First-principles data

When ZB indium(III) phosphide ([111] axis strained uniaxially by +2%) is calculated with HSE, the calculated direct band gap is 1.145 eV. As measured, unstrained InP (zincblende, F-43m) has a band gap of 1.42 eV. We ran GLLB-SC on Sn2Ge2SeTe3 (Cm, #8) (+1.5% uniaxial deformation along [001], cell otherwise fixed) and found that its harmonic mean of the directional hole effective masses is 0.341 m₀. We ran HSE06@PBE on zinc pyroarsenate (Zn2As2O7) (C2/m, #12) (+2% equibiaxial strain in (010)) and found that its calculated direct band gap is 4.347 eV. When In2GaAlO6 (Cm, #8) (-2% equibiaxial strain in (001)) is calculated with GGA-PBEsol, the strain energy is 7.128 meV/atom and the mean biaxial stress (tension positive) is -4.579 GPa. We ran PET-OMat-S (machine-learned potential) on Pb3AsPO8 (R3m, #160) (at a pressure of 8 GPa) and found that its volume is 13.4 A^3/atom. We ran GFN1-xTB (tight binding) on a sheet of WS2 (+1% biaxial strain in its plane) and found that its calculated VBM–CBM gap is 1.94 eV. When Sn2GeC (P-4m2) (+1% biaxial strain in the (001) plane) is calculated with PET-OMat-S (machine-learned potential), the volume is 22.9 A^3/atom. When PdNi3Ge2Si2 (Pm, #6) ([001] axis strained uniaxially by +3%) is calculated with GGA-PBEsol, the longest Si–X distance (X = first-shell neighbor) is 2.811 Å and the average transverse strain is -1.055 %. When Pb4BeS4Se (Cm) is calculated with GGA-PBE (remark: doubtful), the harmonic mean of the directional hole effective masses is 0.746 m₀. When In3Al2BAs6 (Cm, #8) is calculated with AM05 (remark: doubtful: the gap is so narrow that the bands may be crossed or inverted), the calculated direct band gap is 0.106 eV. We ran PW91 on RuCoSi4 (P4/mmm, #123) (at a pressure of 8 GPa) and found that its D(E) averaged from about 0.2 eV below to about 0.2 eV above EF is 0.399 states/eV per atom. We ran GGA-PBEsol on InFeNP (Pmm2, #25) (+3% (001) biaxial strain, out-of-plane dimension fixed) and found that its average nearest-neighbor distance is 2.047 Å, its shortest bond length from Fe to its first coordination sphere is 1.884 Å and its longest Fe–X distance (X = first-shell neighbor) is 1.884 Å. We ran r²SCAN on VHfCN (P4/mmm) (remark: doubtful) and found that its largest local magnetic moment (spin contribution) is 1.535 Bohr magnetons. When TiTaNbC3 (P3m1, #156) (+1.5% equibiaxial strain in (10-10)) is calculated with DFT-LDA, the c-axis lattice parameter is 7.665 Å, the mass per unit volume is 9.285 g/cc, the average nearest-neighbor distance is 2.177 Å, the shortest bond length from Ti to its first coordination sphere is 2.154 Å, the longest Ti–X distance (X = first-shell neighbor) is 2.199 Å and the out-of-plane strain normal to (10-10) is -0.909 %. When rutile GeO2 (P42/mnm) (-1.6% uniaxial strain along [100]) is calculated with GGA-PBEsol, the harmonic mean of the directional hole effective masses is 1.410 m₀, the strain energy is 1.425 meV/atom and the uniaxial stress σ (positive in tension) is -2.764 GPa. When Ge4Si3 (R3m, #160) (-3.6% (0001) biaxial strain, out-of-plane dimension fixed) is calculated with GGA-PBEsol, the average nearest-neighbor distance is 2.341 Å, the shortest bond length from Ge to its first coordination sphere is 2.337 Å and the longest Ge–X distance (X = first-shell neighbor) is 2.413 Å. When Sc2PBr (P4/mmm) (at 8 GPa) is calculated with GGA-PBEsol, the volume is 16.7 A^3/atom. We ran GFN1-xTB (tight binding) on ordered Si0.5Ge0.25Sn0.25 (P3m1, #156) ([11-20] axis strained uniaxially by -1.5%) and found that its volume is 24.6 A^3/atom. When Co4GeSi3 (R3) (+2% uniaxial strain along [11-20]) is calculated with GFN1-xTB (tight binding), the volume is 11.7 A^3/atom. When AlB2N3 (Cm, #8) is calculated with optB86b-vdW, the me* is 0.96 m₀. We ran GGA-PBEsol on Sc2GaAlO6 (Cm) (remark: doubtful: two programs disagree under PBEsol) and found that its harmonic mean of the directional hole effective masses is 1.754 m₀. When ordered CdS0.2Se0.8 (R-3m, #166) is calculated with GGA-PBEsol, the ΔHf is -0.48 eV per atom. We ran MACE-MPA-0+D3(BJ) (machine-learned potential) on InAgP2O6 (C2, #5) (remark: without LO-TO splitting) and found that its maximum zone-center phonon frequency (no LO-TO splitting) is 967 cm-1. When Fe2AlO4 spinel is calculated with r²SCAN (remark: doubtful: it includes the strain energy of another functional's geometry), the ΔHf is -2.19 eV per atom.